- AgRu (space group R-3m): DFT-LDA DOS near E$_F$ (about ±0.2 eV) 1.286 states/eV per atom, mean Fermi velocity ⟨v$_F$⟩ 3.758 10⁵ m/s
- SrCu2Se4 (space group I41/a): LAK (remark: doubtful: it includes the strain energy of another functional's geometry) ΔH$_f$ -0.68 eV/atom
- orthorhombic Bi$_2$Se$_3$ (space group Pnma), +1.5% biaxial strain in (001), no Poisson relaxation: evGW0@r²SCAN (remark: doubtful: the step to a band edge, which was taken from another method's bands, may not hold here) calculated E$_{gap}$ 1.45 eV [measured: unstrained Bi2Se3 (tetradymite, R-3m): band gap = 0.27 eV (298 K)]
- C5H12O4 (space group I-4): r²SCAN+rVV10 a-axis lattice constant 6.019 Å, theoretical density 1.504 g/cc, average nearest-neighbor distance ⟨d$_{NN}$⟩ 1.072 Å [measured: a = 6.087, c = 8.496 Å (15 K, diffraction)]
- In$_3$Al$_2$BP$_6$ (space group P3m1): GFN1-xTB (tight binding) lowest optical phonon frequency at Γ (imaginary shown as negative) 26.52 1/cm
- Pt$_2$CoNiGe$_2$ (space group P-4m2), cell parameters taken from Pt$_2$NiPdGe$_2$: v2-sregTM calculated E$_{gap}$ 0.00 eV
- Ba$_2$Bi$_2$O$_5$ (space group Ima2): GGA-PBEsol calculated minimum direct band gap 1.075 eV
- Ir$_3$Co (space group I4/mmm), -2% strain applied along the [001] axis: PBEsol+DMFT largest lasting magnetic moment of any d shell in the paramagnetic regime 0.491 μB, largest instantaneous d-shell moment m$_{inst}$ 1.562 μB, ratio of the quasiparticle effective mass to the band mass 1.342
- Y$_6$Fe$_4$AgAu (space group I4/mmm): MACE-MPA-0 (machine-learned potential) cell volume per atom 21.4 Å3/atom
- ordered Sr$_{0.5}$Ca$_{0.5}$O$_2$ (space group C2): HSE06 hybrid DFT cell volume per atom 14.0 Å3/atom
- CaAu$_4$P$_2$ (space group R-3m): PET-MAD-S 1.6 (machine-learned potential) elastic tensor component C$_{44}$ 15.31 GPa, ν$_H$ 0.391, speed of sound (longitudinal, polycrystalline) 3.136 km s⁻¹, aggregate shear-wave velocity V$_S$ 1.326 km s⁻¹, Θ$_D$ (elastic) 167.1 K
- InSe (space group P6$_3$mc): rVV10 elastic tensor component C$_{44}$ 8.54 GPa, ν$_H$ 0.295
- SrNiPb$_2$ (space group Cmcm): SevenNet-l3i5 (machine-learned potential) (remark: without LO-TO splitting) highest phonon wavenumber at q = 0 (without LO–TO splitting) 184 1/cm
- RuFe$_2$AlC (space group P4/mmm): GGA-PBEsol theoretical density 7.514 g/cc, average nearest-neighbor distance ⟨d$_{NN}$⟩ 2.047 Å, a-axis lattice constant 3.734 Å, length of lattice vector c 3.990 Å, average Fe-site bond length (2 nearest neighbors) 1.867 Å
- Mg$_2$GaVO$_6$ (space group R3): GGA-PBEsol Θ$_D$ (elastic) 627.4 K
- B$_5$AlN$_4$As$_2$ (space group R3): GGA-PBEsol (remark: doubtful: two programs disagree under PBEsol) electron effective mass m* 0.93 m₀
- FePt$_6$Au (space group I4/mmm): GGA-PBEsol net spin moment 0.00 μB per atom
- Be$_2$Hf (space group P6/mmm): PET-MAD-S 1.6 (machine-learned potential) cell volume per atom 13.1 Å3/atom
- Mg$_3$TeSe$_2$ (space group Immm): WC directional harmonic mean hole mass ⟨1/m$_h$*⟩⁻¹ 0.463 m₀
- VMnPt4Al2 intermetallic (space group P4mm, no. 99), +1.5% shear strain between [100] and [001]: GGA-PBEsol DOS near E$_F$ (about ±0.4 eV) 0.685 states/eV per atom, maximum local spin moment 3.598 μB, energy relative to the unstrained structure 0.900 meV/atom, shear stress σ$_s$ 1.359 GPa
- C10H8As3O6Nb (space group C2): rVV10 ΔH$_f$ -0.27 eV/atom
- ZnGa$_3$ (space group P4/mmm), +1% strain applied along the [110] axis: r2SCAN meta-GGA DOS near E$_F$ (about ±0.2 eV) 0.371 states/eV per atom, mean Fermi velocity ⟨v$_F$⟩ 12.63 10⁵ m/s, uniaxial stress (tension positive) 0.878 GPa
- TiP (space group I41md): r2SCAN meta-GGA theoretical density 4.182 g/cc, average nearest-neighbor distance ⟨d$_{NN}$⟩ 2.512 Å, a-axis lattice constant 3.304 Å, length of lattice vector c 11.47 Å, average Ti-site bond length (6 nearest neighbors) 2.525 Å [measured: TiP (phase not stated): density = 4.08 g/cm³ (hexagonal)]
- Y$_3$CuSe$_6$ (space group P-1): optB88-vdW DOS near E$_F$ (about ±0.2 eV) 0.238 states/eV per atom